HSEsol predicts that cadmium thiogallate (CdGa₂S₄) has a volume of 22.2 A^3/atom. In experiments on it, the volume is 22.37 Å³/atom (diffraction).
r²SCAN+rVV10 predicts that Th3ON2Te3 (P-4m2) has a volume of 23.8 A^3/atom.
DFT-r2SCAN predicts that tetragonal CuSi₂BN₄ (I4̄2m) has a volume of 8.5 A^3/atom.
DFT-r2SCAN predicts that hexagonal CaBeB (P6₃/mmc) has a volume of 14.9 A^3/atom.
r²SCAN+rVV10 predicts that monoclinic BaZn(BF₄)F₃ (P2₁/m) has a volume of 12.6 A^3/atom.
r²SCAN+U predicts that monoclinic GdCuW₂O₈ (P2/c) has a volume of 12.4 A^3/atom. In experiments on GdCuW2O8 (P-1), the volume is 12.63 Å³/atom (diffraction).
r²SCAN+rVV10 gives tetragonal Sr₂EuPbO (P4/mmm) a volume of 26.6 A^3/atom.
DFT-r2SCAN predicts that tetragonal TlCd₂GaTe₄ (I4̄2m) has a volume of 35.0 A^3/atom.
DFT-PBE predicts that Na2Ir3CuB4 (C2) has a volume of 14.1 A^3/atom.
r²SCAN+U predicts that monoclinic TlFe₂F₇ (P2₁) has a volume of 15.6 A^3/atom.
DFT-PBE gives cubic MnZrF6 (Fm-3m) a volume of 17.9 A^3/atom.
DFT-r2SCAN predicts that HfPd2 (I4/mmm) has a volume of 16.8 A^3/atom.
DFT-r2SCAN predicts that chalcopyrite silver thiogallate (I4̄2d) has a volume of 21.5 A^3/atom. Measurements on AgGaS2 (I-42d) find a volume of 21.30 Å³/atom (diffraction).
DFT-r2SCAN gives tetragonal Nb₅Be₂Si (I4/mcm) a volume of 15.1 A^3/atom.
DFT-r2SCAN gives tetragonal VMo₃ (P4/mmm) a volume of 15.0 A^3/atom.
r²SCAN+U predicts that trigonal NiVCl₆ (P312) has a volume of 24.3 A^3/atom.
r²SCANh gives rhombohedral Mg₄N₂Se (R3̄m) a volume of 13.7 A^3/atom.
DFT-r2SCAN gives monoclinic TlBiF₄ (P2₁/m) a volume of 16.0 A^3/atom.
r²SCAN+rVV10 predicts that monoclinic Pb₃H₂S₃Br₂ (Cm) has a volume of 25.9 A^3/atom.
r²SCAN+rVV10 predicts that orthorhombic K₂Bi₃ (Fmmm) has a volume of 39.0 A^3/atom.
DFT-r2SCAN gives orthorhombic LiMgN (lithium magnesium nitride) (Pnma) a volume of 10.3 A^3/atom.
r²SCAN+rVV10 gives monoclinic Mn(OH)₃ (manganese(III) hydroxide) (Cc) a volume of 7.7 A^3/atom.
r²SCAN+rVV10 predicts that cubic CsRbPd₂Cl₆ (Fm3̄m) has a volume of 24.2 A^3/atom.
DFT-r2SCAN gives monoclinic InIrS₃ (P2₁/c) a volume of 18.6 A^3/atom.